DFT results

SrAg2Al2 (P4/nmm) by HSE12s => computed band-gap energy 0.00 eV
ordered Hf0.75Zr0.25Se1.5Te0.5 (No. 10), neutral interstitial hydrogen, pure-element reservoirs, 24-atom supercell by HSE06+D3(BJ) (remark: doubtful: it includes the strain energy of another functional's geometry) => defect formation energy 0.98 eV
Y2C electride (R-3m), (10-11) surface, 6.1 Å film by r2SCAN => mean nearest-neighbour (NN) spacing 2.356 Å, slab thickness d between the centres of the outermost atoms 4.560 Å, minimum nearest-neighbour distance 2.346 Å
Pd9Sc2Te (No. 123), platinum atom occupying a palladium lattice site (site 4 of 4), 5.56% Pt-doped by PBEsol (remark: doubtful) => electronic density of states near the Fermi level (within about 0.4 eV) 0.600 states/eV per atom
LiNbOsSn (No. 216), aluminum atom occupying a tin lattice site, 25% Al-doped by PBEsol+DMFT => largest lasting magnetic moment of any d shell in the paramagnetic regime 0.053 μB, maximum instantaneous local moment of a d shell 1.710 μB
CoFe4Pt3 (No. 139) by HISS (remark: doubtful: the cells may be in different spin or electronic states, so their differences needn't come from the stated change) => magnetic moment per atom 1.96 μB/atom
AgGaTe2 (No. 122), hafnium atom occupying a silver lattice site, 1 of 8 replaced by r2SCAN => unit-cell parameter a 6.373 Å, c 12.34 Å, average bond length at the dopant site (4 nearest neighbors) 2.763 Å, per-atom volume change ΔV/V_0 2.017 %
CaAg2SnGe (Cmcm) by PBEsol => volume per atom 21.9 Å^3/atom
GaRh5Y6(001) surface (No. 71), 21.7 Å slab by HSE06 => computed band-gap energy 0.00 eV
AuCaGaIn (No. 36) by r2SCAN => electronic density of states near the Fermi level (within about 0.2 eV) 0.304 states/eV per atom
SSeTeZn3(100) surface (No. 44), 8.1 Å slab by r²SCAN+D3(BJ) => surface formation energy 0.51 J/m²
Ag2Au8Cr (No. 2) by r2SCAN (remark: not the ground state) => electronic density of states near the Fermi level (within about 0.4 eV) 0.320 states/eV per atom, spin polarization around the Fermi energy 14.63 %, highest spin magnetic moment among all atomic sites 3.971 μB
AuCuNi2 (No. 99) by PBEsol => lowest zone-center optical phonon frequency (negative if imaginary) 99.80 cm-1
V2W3Sn (Cmmm) by PBEsol => electronic density of states near the Fermi level (within about 0.4 eV) 0.675 states/eV per atom, mixing enthalpy with respect to Cmmm V5Sn and Cmmm W5Sn 42.66 meV atom⁻¹
Br3ClCs2Mg (No. 71) by MACE-MPA-0+D3(BJ) (machine-learned potential) => bulk modulus 19 GPa
ordered MoS0.5SeTe0.5, oxygen atom occupying a sulfur lattice site in a sheet, 1 of 6 replaced by HISS => computed largest spacing between adjacent energy levels near the Fermi level 1.829 eV, computed HOMO-LUMO energy gap ΔE_HL 1.829 eV
Sc3Ir2Co (Cmmm), (010) surface, 13.4 Å film by HSE06 (remark: doubtful: it includes the strain energy of another functional's geometry) => surface formation energy 1.97 J/m²
MnMo6Te6 (No. 12) by r²SCAN+rVV10 (remark: not the ground state) => electronic density of states near the Fermi level (within about 0.4 eV) 0.181 states/eV per atom, spin polarization around the Fermi energy -16.45 %, highest spin magnetic moment among all atomic sites 4.423 μB
B4UW (No. 65) by PBEsol => heat of formation -0.51 eV per atom
Ba3IrC3N3 (P63/m) by r2SCAN => unit-cell parameter a 9.264 Å, c 5.794 Å, density 5.261 g/cc, mean nearest-neighbour (NN) spacing 1.753 Å, minimum nearest-neighbour distance 1.231 Å [expt.: a = 9.228, c = 5.788 Å (293 K, neutron powder diffraction)]
O6OsSr2Ti (No. 225) by PBEsol => electronic density of states near the Fermi level (within about 0.4 eV) 0.424 states/eV per atom
2H-AgAlO2, thallium atom occupying an aluminum lattice site, 1 of 8 replaced by r²SCAN+rVV10 => substitutional energy 8.51 eV
WAl4 (P1), Bi substituting for W (11-fold site), 1 in 6 by WC => electronic density of states near the Fermi level (within about 0.4 eV) 0.316 states/eV per atom
AuPS2, neutral phosphorus monovacancy in a sheet, supercell size: 32 atoms by r2SCAN => total magnetization of the cell 1 μB, highest spin magnetic moment among all atomic sites 0.215 μB